Relaxed structures from a DFT study of Sb on Mg's site in MgF2 (P42/mnm)

They can include metastable forms and reference structures, such as a clean host or a free molecule. Learned potentials proposed many of the starting structures, and made any amorphous part.

A periodic cell (F52Mg25Sb, charge -3), relaxed in r2SCAN with forces of up to 0.26 eV/Å left:
78
Lattice="9.2388 0 -3.0447 0 4.6194 -9.1341 4.6194 9.2388 0" pbc="T T T"
Mg 6.891 6.837 -10.748
F 8.397 10.077 -10.658
F 10.204 8.321 -10.649
Mg 11.563 11.449 -10.585
F 10.081 12.783 -10.555
F 8.468 5.981 -10.209
Mg 9.289 4.569 -9.269
F 5.984 6.006 -9.16
F 1.531 6.106 -9.169
F 3.31 7.828 -9.157
Mg 4.612 4.584 -9.142
F 10.709 6.054 -9.075
F 7.732 7.996 -9.072
Mg 4.647 9.245 -9.116
Mg 9.266 9.154 -9.136
F 10.653 10.556 -9.068
F 6.011 10.712 -9.122
F 7.945 12.352 -9.114
F 12.46 12.411 -8.965
Mg 6.972 6.9 -7.67
F 5.542 3.694 -7.636
F 3.758 5.51 -7.617
F 8.378 5.54 -7.603
Mg 2.299 6.856 -7.636
F 5.569 8.316 -7.605
F 10.18 8.296 -7.605
F 8.372 10.091 -7.623
F 12.972 10.081 -7.634
Mg 7.057 11.508 -7.576
Mg 11.578 11.49 -7.55
F 3.694 9.995 -7.537
F 1.545 3.804 -7.108
F 7.76 3.349 -6.157
Mg 4.656 4.63 -6.123
Mg 9.263 4.584 -6.143
F 10.671 5.983 -6.11
F 6.033 6.064 -6.141
F 3.284 7.77 -6.114
F 7.88 7.792 -6.125
Mg 9.241 9.204 -6.094
F 6.095 10.563 -6.101
F 10.543 10.677 -6.095
F 3.547 3.004 -5.964
Mg 4.672 9.171 -6.05
F 8.274 1.233 -4.983
F 5.712 3.95 -4.675
F 10.213 8.303 -4.674
Mg 2.357 2.281 -4.582
Mg 6.873 2.388 -4.591
F 0.948 3.681 -4.558
F 10.176 3.69 -4.616
F 3.742 5.464 -4.571
F 8.358 5.468 -4.607
Mg 2.361 6.886 -4.589
Mg 6.997 6.913 -4.565
Mg 11.61 6.86 -4.608
F 5.596 8.283 -4.593
F 8.287 9.99 -4.559
F 5.461 2.05 -3.226
F 8.159 7.663 -3.15
F 3.283 7.773 -3.189
F 1.428 1.435 -3.117
F 3.206 3.235 -3.055
F 7.82 3.218 -3.059
Mg 4.725 4.499 -3.061
Mg 9.27 4.532 -3.078
F 10.64 5.909 -3.064
Mg 9.464 9.257 -3.062
F 6.124 5.949 -3.046
Sb 13.19 8.336 -2.991
Mg 4.663 9.204 -2.905
F 6.893 0.444 -2.778
F 6.079 8.374 -1.98
F 3.792 0.86 -1.563
F 3.745 5.411 -1.592
Mg 7.102 6.903 -1.571
Mg 2.329 2.243 -1.549
F 5.632 3.773 -1.442

A periodic cell (F52Mg25Sb, charge -3), relaxed in r2SCAN with forces of up to 0.12 eV/Å left:
78
Lattice="9.2388 0 -3.0447 0 4.6194 -9.1341 4.6194 9.2388 0" pbc="T T T"
Mg 6.84 6.981 -10.621
F 10.14 8.422 -10.625
F 8.271 10.124 -10.633
Mg 11.548 11.561 -10.595
F 10.138 12.995 -10.563
F 8.113 5.577 -10.478
Mg 9.236 4.627 -9.207
Mg 4.522 4.661 -9.111
F 5.884 6.107 -9.098
F 1.439 6.208 -9.129
F 10.472 6.235 -9.108
F 3.304 7.866 -9.1
F 7.783 7.886 -9.093
Mg 9.187 9.272 -9.103
Mg 4.595 9.398 -9.132
F 10.59 10.675 -9.095
F 7.843 12.425 -9.116
F 12.444 12.446 -8.964
F 6.372 10.327 -8.813
F 5.473 3.736 -7.628
F 8.277 5.57 -7.64
Mg 6.874 6.941 -7.599
Mg 2.27 6.956 -7.62
Mg 11.483 6.962 -7.628
F 5.472 8.3 -7.553
F 10.152 8.414 -7.583
F 12.888 10.116 -7.61
F 3.696 5.554 -7.543
F 3.613 10.042 -7.531
F 8.43 10.19 -7.531
Mg 11.511 11.542 -7.534
Mg 7.021 11.586 -7.511
F 1.563 3.933 -6.963
F 7.625 3.456 -6.126
Mg 4.614 4.615 -6.063
Mg 9.163 4.657 -6.11
F 5.995 6.035 -6.058
F 10.469 6.141 -6.138
F 3.206 7.818 -6.073
F 7.825 7.843 -6.101
Mg 4.602 9.229 -6.046
Mg 9.216 9.265 -6.039
F 6.018 10.631 -6.048
F 10.543 10.719 -6.028
F 3.525 2.996 -5.934
F 8.319 1.37 -4.964
Mg 2.294 2.332 -4.563
F 10.082 3.765 -4.588
F 3.59 5.489 -4.596
F 8.281 5.52 -4.582
Mg 11.473 6.912 -4.582
F 5.527 8.339 -4.596
F 10.121 8.353 -4.601
Mg 6.873 2.423 -4.536
F 0.906 3.778 -4.487
F 5.514 3.805 -4.493
Mg 6.934 6.979 -4.523
F 8.236 10.039 -4.499
F 1.356 1.535 -3.097
F 3.299 3.113 -3.08
F 6.029 5.955 -3.131
F 8.095 7.618 -3.089
F 3.233 7.769 -3.131
F 5.951 1.451 -3.038
F 7.768 3.284 -2.979
Mg 9.197 4.636 -3.039
Mg 4.506 4.679 -3.014
F 10.534 6.051 -2.991
Sb 13.297 8.363 -3.027
Mg 9.232 9.19 -3.008
Mg 4.612 9.281 -2.896
F 6.102 8.492 -2.051
F 3.154 5.156 -1.679
F 3.704 0.932 -1.53
Mg 2.267 2.347 -1.517
F 5.489 3.822 -1.507
Mg 6.804 6.854 -1.451
F 4.822 6.563 -1.058
